DFT results

- Bi$_{2}$YO$_{4}$Cl (space group P4/mmm, #123): DFT-r2SCAN calculated direct gap E$_{g}$,dir 2.107 eV
- wurtzite CdTe, initial space group Cmc21: B3LYP calculated bandgap energy 1.66 eV [measured: CdTe (wurtzite, P63mc): band gap = 1.53 eV (nanostructure, micro-photoluminescence)]
- Fe3Co2Ni (space group Cmmm), +1.5% uniaxial strain along [100]: EAM (force field) (remark: doubtful: it relaxed to a cell whose proportions differ from the given one's by over 8%) average volume per atom 11.5 Å³/atom
- Mg3CdZn2O6 (space group Cm), +2% biaxial strain in the (001) plane, other dimensions held: DFT-PBE calculated direct gap E$_{g}$,dir 1.319 eV
- NaO (space group Immm, #71): DFT-r2SCAN effective mass of electrons 0.76 m_e
- Ga$_{5}$P$_{4}$As (space group Imm2, #44): DFT-PBE enthalpy of formation -0.40 eV/atom
- body-centered tetragonal In: DFT-PBEsol electronic DOS in a window of about ±0.2 eV centered on the Fermi energy 0.445 states/eV per atom, mean carrier speed at the Fermi energy 15.27 10⁵ m/s, Hill Young's modulus E$_{H}$ 13.18 GPa, elastic tensor component C$_{11}$ 49.43 GPa, elastic tensor component C$_{12}$ 40.10 GPa, elastic tensor component C$_{13}$ 43.22 GPa [measured: Young's modulus = 10.8 GPa (in tension), C11 = 44.5 GPa (single crystal, 293 K), C12 = 40 GPa (single crystal), C13 = 41.5 GPa (tetragonal, single crystal)]
- h-BN (space group P63/mmc), +3.6% uniaxial strain along [1-100], other dimensions held: DFT (LDA) elastic strain energy 30.42 meV/atom, uniaxial stress (+ tensile, − compressive) 30.57 GPa